Computed values

1. rhombohedral antimony, under biaxial strain of -2.25% in the (10-10) plane: DFT-PBEsol length of lattice vector c 10.80 Å, mass per unit volume 6.955 g cm⁻³, avg. NN distance r_NN 2.911 Å, d_min(Sb–first shell) 2.911 Å, distance from Sb to its farthest first-shell neighbor 3.248 Å, strain perpendicular to the (10-10) plane 1.911 %; vs experiment: unstrained Sb (arsenic structure, R-3m): a = 4.31, c = 11.279 Å (299 K, X-ray diffraction); unstrained Sb (trigonal, R-3m): density 6.62 g/cm³ (293 K)
2. MgSnO₂, isolated sheet: PBE+D3(BJ) (remark: doubtful) CBM depth below vacuum 1.25 eV
3. SnSSe, isolated sheet: DFT-HSE06 calculated VBM–CBM gap 1.72 eV
4. diamond cubic silicon: GFN1-xTB (tight binding) K_0 84 GPa; vs experiment: bulk modulus 100 GPa (single crystal, 298 K, from single-crystal elastic constants)
5. Pb₅Ge₂Si₅ (space group No. 156), P = 6 GPa: DFT (LDA) volume per atom 23.7 Å³/atom
6. cubic calcium zirconate: TASK (remark: doubtful) harmonic mean of the directional hole effective masses 1.451 m0
7. Hf₂NbTiO₈ (space group No. 111): DFT-r2SCAN maximum atom-resolved spin moment 0.846 μB
8. wurtzite indium arsenide (space group No. 186), biaxially strained by -4.5% in the (0001) plane, cell otherwise fixed: GFN1-xTB (tight binding) lowest zone-center optical phonon frequency (negative if imaginary) -35.70 cm⁻¹
9. EuPd₂Sn₂ (space group No. 129), under biaxial strain of +1.5% in the (100) plane: DFT-PBEsol length of lattice vector c 10.85 Å, mass per unit volume 9.002 g cm⁻³, avg. NN distance r_NN 2.791 Å, d_min(Eu–first shell) 3.431 Å, distance from Eu to its farthest first-shell neighbor 3.628 Å, strain perpendicular to the (100) plane -1.965 %; vs experiment: unstrained EuPd2Sn2 (P4/nmm): a = 4.624, c = 10.458 Å (single crystal, single-crystal X-ray diffraction)
10. Co₃PtSi₄ (space group No. 146): DFT-PBEsol density of states within about 0.2 eV of the Fermi energy 0.432 states/eV per atom
11. rhombohedral lithium niobate (space group No. 161): SevenNet-l3i5 (machine-learned potential) volume per atom 11.1 Å³/atom; vs experiment: volume 10.62 Å³/atom (293 K, diffraction)
12. CoNiCu (space group No. 5), biaxially strained by -4.5% in the (010) plane, cell otherwise fixed: EAM (force field) strain energy E_s 64.44 meV atom⁻¹, average in-plane stress (σ_xx + σ_yy)/2 (tensile > 0) -22.76 GPa
13. Ga₂PSb (space group No. 115): DFT-PBEsol mass per unit volume 5.055 g cm⁻³, avg. NN distance r_NN 2.457 Å, unit cell dimension a 4.077 Å, length of lattice vector c 5.775 Å, average nearest-neighbor distance at the 4-coordinate Ga site 2.501 Å
14. HfTaGeO6 (space group Imm2), at 15 GPa: DFT-PBEsol volume per atom 9.6 Å³/atom
15. Rb₂VNbO₆ (space group No. 225): PET-OMAD-S (machine-learned potential) Hill-averaged shear modulus G_H 116.4 GPa, VRH-averaged elastic modulus E 286.3 GPa, elastic stiffness coefficient c11 332.8 GPa, elastic stiffness coefficient c12 98.68 GPa, elastic stiffness coefficient c44 115.9 GPa, Poisson's ratio ν_H in the Hill approximation 0.230
16. TaWMoP₃ (space group No. 38): PET-MAD-S 1.6 (machine-learned potential) volume per atom 14.9 Å³/atom
17. BiCl₃ (bismuth chloride), isolated sheet: DFT-PBE (remark: without LO-TO splitting) highest-frequency Γ mode without LO–TO splitting 241 cm⁻¹
18. Cs₃V₂F₉ (space group No. 194): PBE+U unit cell dimension a 6.450 Å, length of lattice vector c 15.51 Å
19. YNiC2 (space group Amm2): DFT-r2SCAN unit cell dimension a 3.609 Å, unit-cell edge length b 4.490 Å, length of lattice vector c 5.985 Å, mass per unit volume 5.878 g cm⁻³, avg. NN distance r_NN 1.825 Å, d_min(Ni–first shell) 1.930 Å; vs experiment: a = 3.572, b = 4.507, c = 6.032 Å (single crystal, 320 K, single-crystal X-ray diffraction, on the paper's own axes)
20. SrPbSn2O6 (space group I-42m): RPBE (remark: doubtful: it includes the strain energy of another functional's geometry) heat of formation -1.57 eV atom⁻¹
21. PtSSe, isolated sheet: DFT (LDA) (remark: doubtful) E_vac − E_VBM 6.25 eV
22. CuSe (copper(II) selenide) (space group No. 63), biaxially strained by +1.6% in the (001) plane, cell otherwise fixed: PET-OMAD-S (machine-learned potential) strain energy E_s 5.940 meV atom⁻¹, average in-plane stress (σ_xx + σ_yy)/2 (tensile > 0) 3.012 GPa
23. Nb₃Ta₃PtAl (space group No. 146), under biaxial strain of +2.25% in the (0001) plane: DFT-r2SCAN volume per atom 17.7 Å³/atom
24. In₂GaP₃ (space group No. 156): DFT-r2SCAN unit cell dimension a 4.069 Å, length of lattice vector c 20.02 Å, mass per unit volume 4.540 g cm⁻³, avg. NN distance r_NN 2.463 Å
25. InGaAsBi (space group No. 156): DFT-r2SCAN calculated VBM–CBM gap 0.00 eV
26. Fe₂CoNi (space group No. 47), under biaxial strain of -2% in the (001) plane: DFT (LDA) magnetization M 1.07 Bohr magnetons per atom
27. Ti2Ag (space group I4/mmm), +3% uniaxial strain along [110], other dimensions held: PET-OMat-S (machine-learned potential) lowest zone-center optical phonon frequency (negative if imaginary) 112.8 cm⁻¹
28. K₃OCl (space group No. 221): PBEsol+D3(BJ) (remark: without LO-TO splitting) highest-frequency Γ mode without LO–TO splitting 299 cm⁻¹
29. Sr₂NbWO₆ (space group No. 83): PET-OMAD-S (machine-learned potential) volume per atom 12.7 Å³/atom
30. Pb₂PNbO₆ (space group No. 25): LAK (remark: doubtful: so small a gap may close between the k-points) calculated VBM–CBM gap 0.05 eV
31. MgBi₂CrO₆ (space group No. 146): PBE+U unit cell dimension a 5.580 Å, length of lattice vector c 14.14 Å
32. Zn₃P₂ (zinc phosphide) (space group No. 224), lattice fixed to that of Zn₃As₂: SCAN (remark: doubtful) density of states within about 0.2 eV of the Fermi energy 0.100 states/eV per atom